DFT results

PBEsol predicts that CoTe5 (P2/m) has an enthalpy of formation of 0.0 eV atom⁻¹.
r²SCAN predicts that Pb8S3Se4Te (R3m) has a theoretical density of 7.861 g/cm³, a mean nearest-neighbor separation of 3.043 Å, a cell length a of 4.346 Å, a unit-cell edge length c of 85.13 Å and an avg. 1NN shell distance (Pb site) of 3.064 Å.
LDA predicts that F$_6$FeNb (Fm$\bar{3}$m) (+0.5% biaxial strain in the (001) plane) has an average volume per atom of 15 Å³ per atom. In the lab, unstrained F6FeNb (R-3) shows a volume of 14.92 Å³/atom (diffraction).
AM05 predicts that CGaW$_2$ (P6$_3$/mmc) has an average volume per atom of 13 Å³ per atom.
PBEsol predicts that Al$_2$BGaN$_4$ (P3m1) has an average volume per atom of 10 Å³ per atom.
r²SCAN predicts that hexagonal OZr has a D(E) averaged from about 0.4 eV below to about 0.4 eV above E$_F$ of 0.053 states/eV per atom and a highest zone-center phonon frequency of the computed cell of 529.0 cm⁻¹.
LDA predicts that CoSi (Pnma) (+1% uniaxial strain along [010], other dimensions held) has a D(E) averaged from about 0.2 eV below to about 0.2 eV above E$_F$ of 0.574 states/eV per atom, a total energy per atom referenced to zero strain of 0.805 meV/atom and a tension-positive uniaxial stress of 2.207 GPa.
HSE06 gives Al$_3$AsS$_3$Sc (Immm) an enthalpy of formation of -0.8 eV atom⁻¹.
LDA gives Zn4Se3Te (R3m) an elastic-constant Debye temperature T$_D$ of 268.4 K.
PET-OMat-S (machine-learned potential) predicts that GeSi$_3$Sn (R3m) has an enthalpy of formation of 0.1 eV atom⁻¹.
HSE06 predicts that RbPtO6Br (P312) has a calculated energy gap of 2.9 eV.
LAK gives Al$_5$Ni$_4$Rh (P4/mmm) a D(E) averaged from about 0.2 eV below to about 0.2 eV above E$_F$ of 0.398 states/eV per atom.
r2SCAN+SOC predicts that F$_2$SeSr$_2$ (I4/mmm) has an average volume per atom of 21 Å³ per atom.
r2SCAN+rVV10 predicts that Pb2ZnSSe2 (P-3m1) has an average volume per atom of 24 Å³ per atom.
AFQMC gives AlGeNaO$_4$ (I$\bar{4}$) an atomization energy per atom of 5.282 eV atom⁻¹.
r²SCAN predicts that Zn2Ge2PAs3 (C2) has an enthalpy of formation of -0.2 eV atom⁻¹.
MACE-MPA-0 (machine-learned potential) gives Sc2NO (R-3m) an enthalpy of formation of -2.6 eV atom⁻¹.
PBEsol predicts that KAlS2 (I-4m2) has a C13 of 21.78 GPa, a C33 of 74.13 GPa, a C44 of 20.86 GPa, a Poisson's ratio ν$_H$ in the Hill approximation of 0.271, a v$_L$ (polycrystal) of 5.559 km/s and a polycrystalline shear wave velocity of 3.116 km/s.
PET-OMat-S (machine-learned potential) predicts that Mg$_6$O$_7$Zn (R$\bar{3}$m) has a lowest zone-center optical phonon frequency (negative if imaginary) of 85.29 cm⁻¹, a directionally averaged lattice thermal conductivity κ$_L$ at 300 K of 11.66 W/(m K), an in-plane (⊥ c) lattice thermal conductivity at 300 K of 13.68 W/(m K), a κ$_L$ along the c axis at 300 K of 7.620 W/(m K) and an orientation-averaged phonon thermal conductivity at 300 K for isotopically pure material of 12.21 W/(m K).
r²SCAN predicts that RuNiCuAl2 (I4mm) (+2.4% uniaxial strain along [110]) has an average volume per atom of 13 Å³ per atom.
r²SCAN predicts that BaInRhSn (R3m) has an ab-plane ρ × λ of 15.63 10⁻¹⁶ Ω m² and an out-of-plane (c-axis) ρλ product of 22.80 10⁻¹⁶ Ω m².
PBEsol+DMFT gives Fe$_5$Ti (F$\bar{4}$3m) (at 5 GPa) a largest persistent d-electron local moment in the paramagnet of 2.415 μ_B and a largest instantaneous d-shell magnetic moment of 2.708 μ_B.
PBEsol predicts that Cd$_2$SeTe (P$\bar{4}$m2) has an average volume per atom of 31 Å³ per atom.
r2SCAN+rVV10 gives BiBr$_3$ (C2/m) (+1% biaxial strain in the (001) plane, other dimensions held) (remark: without LO-TO splitting) a highest phonon wavenumber at q = 0 (without LO–TO splitting) of 165 cm⁻¹.
vdW-DF3-opt2 gives Pb2ZnSnTe4 (P4mm) an enthalpy of formation of -0.3 eV atom⁻¹.
PBEsol+DMFT predicts that CdMn$_6$V$_3$Zn$_2$ (Cmmm) has a largest persistent d-electron local moment in the paramagnet of 2.581 μ_B and a largest instantaneous d-shell magnetic moment of 3.074 μ_B.
PBEsol+SOC predicts that Al$_3$InN$_4$ (Amm2) (-2.4% uniaxial strain along [100]) has a calculated direct gap E$_g$,dir of 1.811 eV.
HSE12 predicts that GeMnRhRu (F$\bar{4}$3m) has a bulk elastic modulus of 218 GPa.
r²SCAN gives BLaN$_2$ (R$\bar{3}$m) (-2.25% biaxial strain in the (10-10) plane, other dimensions held) a mean nearest-neighbor separation of 1.622 Å, a minimum distance from B to its nearest neighbors of 1.329 Å and a longest B–X distance (X = first-shell neighbor) of 1.329 Å.
PBEsol gives AgCo$_4$Nb (F$\bar{4}$3m) a D(E) averaged from about 0.2 eV below to about 0.2 eV above E$_F$ of 1.410 states/eV per atom, a spin polarization P close to the Fermi level of -57.62 %, a Hill-averaged shear modulus G$_H$ of 96.27 GPa, a Hill Young's modulus E$_H$ of 251.0 GPa, a C11 of 326.7 GPa and a C12 of 156.1 GPa.
r2SCAN0 predicts that Cd$_5$HgTe$_6$ (P31m) has an average volume per atom of 35 Å³ per atom.
HSE06 gives O$_4$SiZn$_2$ phase III (+1.5% shear strain between [001] and [010]) a lowest zone-center optical phonon frequency (negative if imaginary) of 70.21 cm⁻¹.